1. BiGaC (R-3m, no. 166), cell parameters taken from GaBiO: rev-vdW-DF2 DOS within ~0.2 eV of EF 0.515 states/eV per atom
2. GaPt3Y4 (Pmm2, no. 25), (001) plane strained biaxially by +2%: PBEsol computed band gap 0.00 eV
3. Ga2Ho (Fd-3m, no. 227): r2SCAN volume 19.6 Å³ per atom; vs experiment: Ga2Ho (P6/mmm): volume 20.51 Å³/atom (diffraction)
4. CS2 (P4_2/mnm, no. 136): HSE06+D3 volume 31.0 Å³ per atom
5. GaOs6Mn (P-6m2, no. 187): LDA volume 13.3 Å³ per atom
6. SnZnNa2Se4 (I-42m, no. 121): MACE-MPA-0 (machine-learned potential) volume 25.3 Å³ per atom
7. rock-salt ScP: TPSS volume 18.7 Å³ per atom; vs experiment: volume 18.74 Å³/atom (diffraction)
8. S (P21/c), at 8 GPa: GLLB-SC computed band gap 2.89 eV; vs experiment: S (native sulfur, Fddd) at ambient pressure: band gap 2.6 eV (approximate)
9. KVN2 (Fd-3m): PBEsol arithmetic mean of the Voigt and Reuss shear moduli 31.13 GPa, isotropic Young's modulus in the Voigt–Reuss–Hill (VRH) scheme 85.32 GPa, elastic modulus C11 132.7 GPa, elastic modulus C12 98.09 GPa, elastic modulus C44 46.12 GPa
10. Bi2Sr5OSe (P4/mmm, no. 123): r2SCAN enthalpy of formation -1.82 eV/atom
11. Al4Ni2IrRu (Pmm2, no. 25): LDA DOS within ~0.2 eV of EF 0.441 states/eV per atom
12. Nb6MoNi5 (Immm): MACE-MPA-0 (machine-learned potential) lowest ω_opt(Γ) (< 0 if imaginary) -103.4 1/cm
13. HgMoF6 (Fm-3m): rev-vdW-DF2 median energy of optical transitions 5.518 eV, energy relative to the R-3 phase 54.75 meV per atom
14. Cd4STe3 (P3m1, no. 156): PBEsol arithmetic mean of the Voigt and Reuss shear moduli 13.74 GPa, isotropic Young's modulus in the Voigt–Reuss–Hill (VRH) scheme 37.36 GPa, elastic modulus C11 63.03 GPa, elastic modulus C12 36.34 GPa, elastic modulus C13 31.48 GPa
15. YGeNO2 (Imma, no. 74): r2SCAN theoretical density 6.404 g/cm^3, average nearest-neighbor distance ⟨dNN⟩ 1.998 Å, a-axis length 5.313 Å, lattice constant b 7.412 Å, unit cell dimension c 5.466 Å, average of the 5 shortest interatomic distances from the Y site 2.367 Å
16. NiRu3 (P4/mmm, no. 123): PET-OMat-S (machine-learned potential) elastic modulus C44 200.0 GPa, VRH Poisson's ratio 0.271, longitudinal sound velocity vl (polycrystalline) 6.263 km/s, shear sound speed (polycrystalline) 3.511 km/s, Debye temperature ΘD from the average sound velocity 493.2 K
17. BeNaAs (P6_3/mmc, no. 194), (10-10) plane strained biaxially by -1%: HSE12s computed lowest direct band-gap energy E_dir 2.232 eV
18. KCl3 (R-3m, no. 166): PBEsol volume 38.4 Å³ per atom
19. Bi4MgO8 (P-1, no. 2): r²SCANh optical absorption threshold at 10 per micron 2.351 eV, reflectance at 589 nm 23.35 %, RI at 589 nm 2.863, imaginary refractive index (589 nm) 0.134, RI at 193 nm 2.480, imaginary refractive index (193 nm) 1.425
20. Sn4Pd (Ccce, no. 68): MS-PBEl DOS within ~0.2 eV of EF 0.322 states/eV per atom
21. CdCu2O4 (I4_1/a, no. 88): MACE-MPA-0 (machine-learned potential) incompressibility 117 GPa
22. BiLa2Te (Cmme, no. 67): PBEsol incompressibility 57 GPa
23. moganite (SiO2): r2SCAN volume 12.6 Å³ per atom; vs experiment: volume 12.67 Å³/atom (298 K, diffraction)
24. KNaMnCl6 (C2), spins parallel: PBE0 net magnetization 0.33 Bohr magnetons per atom